Computed values

formula, space group, system, functional, remark, result, expt.
monoclinic La₂MnNiO₆, -, -, r2SCAN meta-GGA, -, highest spin moment of any atom 3.000 μ_B, "La2MnNiO6 (double perovskite): ordered moment = 3 μB (ceramic, for Mn, neutron diffraction)"
MgCu₂SnTe₄ (magnesium copper tin telluride), "I4̄, tetragonal", -1% uniaxial strain parallel to [001], MACE-MPA-0+D3(BJ) (machine-learned potential), -, energy difference ΔE with respect to the unstrained lattice 0.193 meV per atom; axial stress under uniaxial loading (tensile positive) -0.209 GPa, -
Ca₂CdZnS₄ (calcium cadmium zinc sulfide), "P4/mmm, tetragonal", -, PW91, doubtful, average DOS within approximately ±0.2 eV of the Fermi level 0.057 states/eV per atom, -
Ge₂PbSe₄Sn, "Pm, monoclinic", -, rVV10, -, calculated band gap 0.46 eV, -
CaTiO₃ (calcium titanium oxide), "R3̄, rhombohedral", -, DFT (PBE), doubtful, effective mass of electrons 2.82 m0, -
AlNbO₈Si₂, "I4̄m2, tetragonal", -, DFT (PBEsol), -, ΔEf -2.79 eV atom⁻¹, -
EuTe (europium telluride), "Fm3̄m, cubic", -, PET-OMat-S (machine-learned potential), -, volume 35.2 A^3/atom, volume = 35.68 Å³/atom (diffraction)
B19 MoPt, -, -, DFT (PBEsol), -, lattice parameter along the a axis 4.455 angstrom; lattice parameter b 2.718 angstrom; cell parameter along the c axis 4.913 angstrom; ρ_calc 16.25 g/cm³; avg. NN distance rNN 2.718 angstrom, "a = 4.475, b = 2.729, c = 4.914 Å (on the paper's own axes); MoPt (phase not stated): density = 15.7 g/cm³ (approximate)"
SnGe₂ (tin germanide), "Pnnm, orthorhombic", -, DFT (PBE), -, ΔEf 0.28 eV atom⁻¹, -
ScTaH₂ (scandium tantalum hydride), "Pmmm, orthorhombic", +0.75% isotropic strain within the (001) plane, PET-OMat-S (machine-learned potential), -, energy difference ΔE with respect to the unstrained lattice 0.635 meV per atom; mean in-plane stress σ∥ (positive = tensile) 1.180 GPa, -
C40 CrSi₂, -, -, PET-OMat-S (machine-learned potential), -, volume 11.9 A^3/atom, volume = 12.02 Å³/atom (diffraction)
SSeW, -, "ultrathin sheet, biaxial in-plane strain ε = -1%", GFN1-xTB (tight binding), -, "calculated direct gap Eg,dir 2.264 eV", -
Pb₂HfRuO₆ (lead hafnium ruthenium oxide), "P4/mmm, tetragonal", -, DFT (PBE), -, net magnetic moment μ 0.20 μB per atom, -
S₂Se₂TiZr, "P3̄m1, trigonal", -, DFT-LDA, doubtful, average DOS within approximately ±0.2 eV of the Fermi level 0.251 states/eV per atom, -
TaWC₂ (tantalum tungsten carbide), "P3m1, trigonal", -, r2SCAN meta-GGA, -, ΔEf 0.22 eV atom⁻¹, -
AsIn₃P₂, "C222₁, orthorhombic", -, MS2, doubtful: it includes the strain energy of another functional's geometry, ΔEf -0.21 eV atom⁻¹, -
Ag₅In₃Sb₄ (silver indium antimonide), "Pmm2, orthorhombic", +0.8% isotropic strain within the (001) plane, revPBE, -, average DOS within approximately ±0.4 eV of the Fermi level 0.368 states/eV per atom, -
CeTe₃ (cerium telluride), -, ultrathin sheet, r²SCAN+rVV10, doubtful, average DOS within approximately ±0.2 eV of the Fermi level 0.438 states/eV per atom; spin polarisation of the electronic states near the Fermi level 56.33 %, -
MnFe₂Co intermetallic, "Pmmm, orthorhombic", -1.5% uniaxial strain parallel to [100], WC, -, calculated band gap 0.00 eV, -
InCuO, C2/m, -, SevenNet-l3i5 (machine-learned potential), -, frequency of the lowest Γ-point optical mode (negative values denote imaginary frequencies) -87.75 cm⁻¹, -
rock-salt AlAs, Fm-3m, -, CHGNet 0.3.0 (machine-learned potential), -, volume 18.5 A^3/atom, AlAs (F-43m): volume = 22.67 Å³/atom (diffraction)
AlB₅N₃P₃, "P3m1, trigonal", -, DFT-LDA, -, average DOS within approximately ±0.4 eV of the Fermi level 0.105 states/eV per atom, -
MnFe₃ intermetallic, "P4/mmm, tetragonal", -2% isotropic strain within the (110) plane, DFT (PBE), -, out-of-plane strain ε⊥ for the (110) orientation 2.709 %, -
Ni₂OS, "P6̄m2, hexagonal", under 10 GPa, optB88-vdW, -, average DOS within approximately ±0.2 eV of the Fermi level 0.521 states/eV per atom; average electron speed at the Fermi level 2.565 10⁵ m/s, -